Calculations on CoMnV6 [P4/mmm, #123] with DFT-r2SCAN yield a cell parameter a of 4.108 Å and a c-axis lattice parameter of 5.798 Å.

Calculations on a gold-for-platinum substitution (next to 2 Ag and 10 Pt) in Ag3Pt13 [P-6m2, #187] (1 of 26 replaced) with DFT-PBEsol yield a cell parameter a of 5.548 Å, a c-axis lattice parameter of 9.214 Å, a mean distance between the dopant and its 12 nearest neighbours of 2.800 Å and a lattice volume change on a per-atom basis of 0.411 %.

Calculations on a titanium-for-copper substitution in chalcostibite CuSbS2 [Pnma, #62] (1 of 8 replaced) with DFT-r2SCAN yield a cell parameter a of 6.184 Å, a unit-cell parameter b of 3.805 Å, a c-axis lattice parameter of 14.31 Å, a mean distance between the dopant and its 4 nearest neighbours of 2.417 Å and a lattice volume change on a per-atom basis of 0.198 %.

When K2S2O5 (P21/m) is measured, a = 6.921, b = 6.16, c = 7.537 Å (single crystal, 298 K, single-crystal X-ray diffraction, on the paper's own axes). Calculations on K2S2O5 [P21/m, #11] with DFT-r2SCAN yield a cell parameter a of 6.989 Å, a unit-cell parameter b of 6.156 Å and a c-axis lattice parameter of 7.519 Å.

Calculations on AgZrHf2N [P4/mmm, #123] with DFT-r2SCAN yield a cell parameter a of 4.404 Å and a c-axis lattice parameter of 4.465 Å.

Calculations on an oxygen-for-carbon substitution (next to 3 Ta and 3 Zr) in WTa2Zr2C5 [C2/m, #12] (1 of 15 replaced) with DFT-r2SCAN yield a cell parameter a of 5.557 Å, a unit-cell parameter b of 3.208 Å, a c-axis lattice parameter of 13.18 Å, a mean distance between the dopant and its 6 nearest neighbours of 2.397 Å and a lattice volume change on a per-atom basis of 0.203 %.

With DFT-PBEsol, we obtain for HgBiAs [R3m] a cell parameter a of 4.003 Å, a c-axis lattice parameter of 17.45 Å, a density of 9.963 g/cm3, a nearest-neighbor distance averaged over all atoms of 2.872 Å and a closest atom–atom distance of 2.828 Å.

Calculations on Fe substituting for Co in Y2Ru3CoSi4 [P-4m2] (1 in 4) with DFT-r2SCAN yield a cell parameter a of 4.091 Å, a c-axis lattice parameter of 9.613 Å, a mean distance between the dopant and its 4 nearest neighbours of 2.314 Å and a lattice volume change on a per-atom basis of 0.121 %.

Calculations on GaIr2Ca2Si [P4mm, #99] with DFT-r2SCAN yield a cell parameter a of 4.200 Å, a c-axis lattice parameter of 6.924 Å, a density of 7.647 g/cm3, a nearest-neighbor distance averaged over all atoms of 2.639 Å and an average bond length from Si to its 4 closest atoms of 2.396 Å.

With DFT-r2SCAN, we obtain for Al4Cu5Ni [Cm, #8] a cell parameter a of 11.69 Å, a unit-cell parameter b of 4.071 Å, a c-axis lattice parameter of 6.506 Å, a density of 6.126 g/cm3, a nearest-neighbor distance averaged over all atoms of 2.410 Å and a β (conventional cell) of 122.0 deg.

With r2SCAN+D3(BJ), we obtain for a phosphorus-for-selenium substitution in ZrSe2 [C2/m, #12] (1 of 24 replaced) a cell parameter a of 6.533 Å, a unit-cell parameter b of 3.787 Å, a c-axis lattice parameter of 6.642 Å, a mean distance between the dopant and its 3 nearest neighbours of 2.536 Å and a lattice volume change on a per-atom basis of -1.249 %.

Calculations on Ga2In3P4Sb [Cm, #8] with DFT-HSE06 yield a cell parameter a of 21.46 Å, a unit-cell parameter b of 4.141 Å, a c-axis lattice parameter of 5.865 Å, a density of 4.826 g/cm3, a nearest-neighbor distance averaged over all atoms of 2.466 Å and a β (conventional cell) of 105.7 deg.

In experiments on CdF2 (Fm-3m), the density is 6.382 g/cm³ (293 K, given as specific gravity). Calculations on CdF2 [P42/mnm, #136] with DFT-HSE06 yield a cell parameter a of 5.143 Å, a c-axis lattice parameter of 3.519 Å, a density of 5.368 g/cm3, a nearest-neighbor distance averaged over all atoms of 2.231 Å and a closest atom–atom distance of 2.231 Å.

With DFT-PBEsol, we obtain for BaLa8Ir4 [C2/m] a cell parameter a of 20.27 Å, a unit-cell parameter b of 4.248 Å, a c-axis lattice parameter of 13.77 Å, a density of 7.557 g/cm3, a nearest-neighbor distance averaged over all atoms of 2.948 Å and a β (conventional cell) of 131.6 deg.

With DFT-HSE06, we obtain for a copper-for-lead substitution (site 2 of 2) in Pb3O4 [Pbam, #55] (1 of 12 replaced) a cell parameter a of 7.190 Å, a unit-cell parameter b of 9.817 Å, a c-axis lattice parameter of 3.448 Å, a mean distance between the dopant and its 6 nearest neighbours of 2.333 Å and a lattice volume change on a per-atom basis of -0.511 %.

Calculations on AlGa3In3Sb7 [P1, #1] with DFT-r2SCAN yield a cell parameter a of 4.465 Å, a unit-cell parameter b of 7.729 Å and a c-axis lattice parameter of 13.42 Å.

Calculations on AlRu4Ti3 [I4/mmm, #139] with DFT-r2SCAN yield a cell parameter a of 4.304 Å, a c-axis lattice parameter of 12.19 Å, a density of 8.457 g/cm3, a nearest-neighbor distance averaged over all atoms of 2.615 Å and a closest atom–atom distance of 2.606 Å.

With DFT-r2SCAN, we obtain for a titanium-for-scandium substitution (next to 12 Al, 3 La and 1 Sc) in Al8Sc3La [Cm, #8] (1 of 9 replaced) a cell parameter a of 9.385 Å, a unit-cell parameter b of 5.422 Å, a c-axis lattice parameter of 9.504 Å, a mean distance between the dopant and its 16 nearest neighbours of 3.236 Å and a lattice volume change on a per-atom basis of -0.835 %.

Calculations on an antimony-for-zirconium substitution in ZrLi2K2Te4 [C2, #5] (1 of 4 replaced) with DFT-r2SCAN yield a cell parameter a of 6.576 Å, a unit-cell parameter b of 14.63 Å, a c-axis lattice parameter of 6.563 Å, a mean distance between the dopant and its 4 nearest neighbours of 2.827 Å and a lattice volume change on a per-atom basis of 0.449 %.

Calculations on AlCu2Co2 [I4/mmm, #139] with DFT-PBEsol yield a cell parameter a of 2.802 Å, a c-axis lattice parameter of 14.20 Å, a density of 8.102 g/cm3, a nearest-neighbor distance averaged over all atoms of 2.429 Å and a closest atom–atom distance of 2.429 Å.

In the lab, MnB (Cmcm) shows a = 3.01, b = 7.639, c = 2.942 Å (single crystal, single-crystal X-ray diffraction, on the paper's own axes). In the lab, MnB (Pnma) shows a density of 6.2 g/cm³ (288 K). With DFT-r2SCAN, we obtain for CrB-type MnB a cell parameter a of 2.973 Å, a unit-cell parameter b of 7.623 Å, a c-axis lattice parameter of 2.944 Å, a density of 6.545 g/cm3, a nearest-neighbor distance averaged over all atoms of 1.987 Å and a closest atom–atom distance of 1.804 Å.

With DFT-r2SCAN, we obtain for Au3Cu [P63/mmc] a cell parameter a of 5.614 Å, a c-axis lattice parameter of 4.734 Å, a density of 16.82 g/cm3, a nearest-neighbor distance averaged over all atoms of 2.776 Å and a closest atom–atom distance of 2.766 Å.

Calculations on a tellurium-for-arsenic substitution (next to 4 Ga) in AlGa4P3As2 [Cm, #8] (1 of 6 replaced) with DFT-r2SCAN yield a cell parameter a of 13.09 Å, a unit-cell parameter b of 3.959 Å, a c-axis lattice parameter of 9.628 Å, a mean distance between the dopant and its 4 nearest neighbours of 2.682 Å and a lattice volume change on a per-atom basis of 1.800 %.

With DFT-r2SCAN, we obtain for Ge substituting for Pb in alpha-PbO2 [Pbcn] (1 in 8) a cell parameter a of 4.943 Å, a unit-cell parameter b of 5.881 Å, a c-axis lattice parameter of 5.395 Å, a mean distance between the dopant and its 6 nearest neighbours of 1.941 Å and a lattice volume change on a per-atom basis of -4.708 %.

With DFT-r2SCAN, we obtain for an indium-for-zirconium substitution in polar orthorhombic ZrO2 (1 of 8 replaced) a cell parameter a of 5.272 Å, a unit-cell parameter b of 5.109 Å, a c-axis lattice parameter of 5.139 Å, a mean distance between the dopant and its 7 nearest neighbours of 2.238 Å and a lattice volume change on a per-atom basis of 1.131 %.

With DFT-r2SCAN, we obtain for Ti2CSb [R-3m] a cell parameter a of 3.234 Å and a c-axis lattice parameter of 20.13 Å.

With DFT-r2SCAN, we obtain for an arsenic-for-silicon substitution (8-fold site) in Pd6BaSi4 [P-6m2, #187] (1 of 12 replaced) a cell parameter a of 7.117 Å, a c-axis lattice parameter of 4.090 Å, a mean distance between the dopant and its 8 nearest neighbours of 2.689 Å and a lattice volume change on a per-atom basis of 0.699 %.

With DFT-r2SCAN, we obtain for GeC [P3m1, #156] a cell parameter a of 3.228 Å and a c-axis lattice parameter of 13.22 Å.

With DFT-r2SCAN, we obtain for a manganese-for-tantalum substitution in WTa2Ge3Si3 [C2, #5] (1 of 6 replaced) a cell parameter a of 4.777 Å, a unit-cell parameter b of 8.305 Å, a c-axis lattice parameter of 6.613 Å, a mean distance between the dopant and its 10 nearest neighbours of 2.658 Å and a lattice volume change on a per-atom basis of -1.954 %.

Calculations on NiRu4Ge5 [C2/m, #12] with DFT-r2SCAN yield a cell parameter a of 12.63 Å, a unit-cell parameter b of 4.260 Å, a c-axis lattice parameter of 5.212 Å, a density of 10.15 g/cm3, a nearest-neighbor distance averaged over all atoms of 2.574 Å and a β (conventional cell) of 105.4 deg.

Calculations on a ruthenium-for-iron substitution in FeAc2N3 [Immm, #71] (1 of 6 replaced) with DFT-r2SCAN yield a cell parameter a of 3.882 Å, a unit-cell parameter b of 3.875 Å, a c-axis lattice parameter of 13.17 Å, a mean distance between the dopant and its 4 nearest neighbours of 2.064 Å and a lattice volume change on a per-atom basis of 0.481 %.

With DFT-r2SCAN, we obtain for W substituting for V in VIr6Rh [P4/mmm] (1 in 4) a cell parameter a of 3.829 Å, a c-axis lattice parameter of 7.661 Å, a mean distance between the dopant and its 12 nearest neighbours of 2.704 Å and a lattice volume change on a per-atom basis of 0.643 %.